DFT results

## orthorhombic UCe2N3 in Immm, #71
r2SCAN meta-GGA results
cell volume per atom: 15.7 Å3/atom

## tetragonal Pt4MnSc3 in P4/mmm, #123
r2SCAN meta-GGA results
cell volume per atom: 17.0 Å3/atom

## Ra2FeThO6 in Fm-3m
r²SCAN+U results
cell volume per atom: 15.7 Å3/atom

## cubic Ga12RhU4 in Im-3m, #229
r2SCAN meta-GGA results
cell volume per atom: 18.7 Å3/atom

## NASICON-type Zr2Na4Ge3O12
r2SCAN meta-GGA results
cell volume per atom: 13.8 Å3/atom
experimental value: Zr2Na4Ge3O12 (R-3): volume = 13.77 Å³/atom (diffraction)

## PdVTe6 in P-1
r²SCAN+rVV10 results
cell volume per atom: 27.1 Å3/atom

## TiTa6C3S6 in C2/m
r2SCAN meta-GGA results
cell volume per atom: 15.5 Å3/atom

## cubic BiCa2O4 in Fd-3m, #227
r2SCAN meta-GGA results
cell volume per atom: 15.6 Å3/atom

## rhombohedral Zn3Mg3Sc2 in R3m, #160
r2SCAN meta-GGA results
cell volume per atom: 18.5 Å3/atom

## tetragonal Al4Zn3MgSr2 in P-4m2, #115
r2SCAN meta-GGA results
cell volume per atom: 21.6 Å3/atom

## tetragonal Ga10NiCe2 in I4/mmm, #139
r2SCAN meta-GGA results
cell volume per atom: 18.6 Å3/atom

## tetragonal Y3Sb in P42/n, #86
r²SCAN+rVV10 results
cell volume per atom: 29.7 Å3/atom

## monoclinic Y4AsTeSe2 in P2/m, #10
r²SCAN+rVV10 results
cell volume per atom: 25.2 Å3/atom

## cubic InAuSc2 in Fm-3m, #225
r2SCAN meta-GGA results
cell volume per atom: 20.9 Å3/atom

## orthorhombic BiHg2K2 in Immm, #71
r²SCAN+rVV10 results
cell volume per atom: 33.4 Å3/atom

## rhombohedral TlCs4Br6 in R-3, #148
r²SCAN+rVV10 results
cell volume per atom: 41.8 Å3/atom

## monoclinic BaCsP3 in C2/m, #12
r²SCAN+rVV10 results
cell volume per atom: 31.7 Å3/atom

## cubic CrCs2Br6 in Fm-3m, #225
r²SCAN+U+rVV10 results
cell volume per atom: 32.6 Å3/atom

## rhombohedral Sn3Pd3Mg in R-3, #148
r2SCAN meta-GGA results
cell volume per atom: 20.6 Å3/atom

## orthorhombic Mo6W5Nb in Immm, #71
r2SCAN meta-GGA results
cell volume per atom: 15.9 Å3/atom

## C15H12N6OPbS2 in P-1
r²SCAN+rVV10 results
cell volume per atom: 11.5 Å3/atom

## tetragonal InZn7Ca2 in P-4m2, #115
r2SCAN meta-GGA results
cell volume per atom: 19.5 Å3/atom

## monoclinic NdSO5H in P21/c, #14
r2SCAN meta-GGA results
cell volume per atom: 11.5 Å3/atom
experimental value: volume = 11.39 Å³/atom (90 K, diffraction)

## Ti5Re24 in I-43m
r2SCAN meta-GGA results
cell volume per atom: 15.2 Å3/atom
experimental value: volume = 15.28 Å³/atom (diffraction)

## tetragonal Ti2Mg in I4/mmm, #139
r2SCAN meta-GGA results
cell volume per atom: 18.8 Å3/atom

## tetragonal CuIr4Ca2Ge3 in P-4m2, #115
r2SCAN meta-GGA results
cell volume per atom: 17.6 Å3/atom

## monoclinic SnIn3Au in C2/m, #12
r2SCAN meta-GGA results
cell volume per atom: 25.7 Å3/atom

## elpasolite BiKCs2F6
r2SCAN meta-GGA results
cell volume per atom: 22.1 Å3/atom
experimental value: volume = 21.83 Å³/atom (diffraction)

## tetragonal Rh3HfMg2 in P4/mmm, #123
r2SCAN meta-GGA results
cell volume per atom: 15.6 Å3/atom

## trigonal NaKTeCl6 in P312, #149
r²SCAN+rVV10 results
cell volume per atom: 30.0 Å3/atom

## trigonal Ca3SrN2I2 in P3m1, #156
r2SCAN meta-GGA results
cell volume per atom: 23.8 Å3/atom

## monoclinic TbNdTl2Se4 in P2/m, #10
r²SCAN+rVV10 results
cell volume per atom: 29.5 Å3/atom